Formula; Symmetry; System; Method; Remark; Ionization energy [eV]; measured
K2NiF4-type SnBa2O4(001); -; 19.9 Å slab; revPBE; -; 3.59; -
Rb2PdC2 (rubidium palladium carbide); P-3m1, No. 164; (11-20) slab, 10.7 Å slab; DFT (PBE); -; 2.30; -
rutile SnO2(100); P4_2/mnm, No. 136; 9.7 Å slab; RPBE+D3; -; 7.90; SnO2 (P42/mnm): ionisation energy 8.6 eV
CaAgGaSb2 (calcium silver gallium antimonide); P3m1, No. 156; (11-20) slab, 6.8 Å slab; DFT (PBEsol); -; 4.08; -
PbSe (lead selenide); Cmcm, No. 63; sheet, 4-layer; PBE0@PBE; -; 5.12; -
Hg5SSe4(11-20); R3m, No. 160; 4.3 Å slab; DFT (LDA); -; 5.57; -
Sb4Se3S3; P2/m, No. 10; sheet, number of layers: 1; PBE+D3(BJ); -; 5.54; -
YBiTe3 (yttrium bismuth telluride); R3m, No. 160; sheet, 2-layer; PBE+D3(BJ); doubtful; 6.01; -
Ga2AlP2As; P3m1; (11-20) surface, 3.9 Å film; DFT (r2SCAN); -; 5.87; -
SnSi2 (tin silicide); P-3m1, No. 164; (11-20) slab, slab thickness 8.3 Å, H-passivated; DFT (PBE); -; 4.73; -
tetragonal SnO; -; sheet, number of layers: 1; DFT (LDA); -; 5.48; SnO (P4/nmm): ionisation energy 4.65 eV (film, p-type, measured in air, photoelectron spectroscopy in air)
rock-salt BaO; Fm-3m; (001) surface, 5.5 Å film; DFT (r2SCAN); -; 3.05; BaO (Fm-3m): ionisation energy 5 eV (photoemission threshold)
3R-MoSSe; -; sheet, 2-layer; SCAN; doubtful; 6.00; -
MoSeTe; Pmn2_1, No. 31; sheet, 2-layer; r²SCAN+D3(BJ); doubtful; 5.08; -
Sb3InGa2Se6Te3; -; sheet; DFT (LDA); doubtful; 4.71; -
chalcopyrite CuInSe2; I-42d; (110) surface, 6.2 Å film; AM05; -; 5.11; CuInSe2 (I-42d): ionisation energy 5.65 eV (single crystal, (011) face, photoelectron spectroscopy)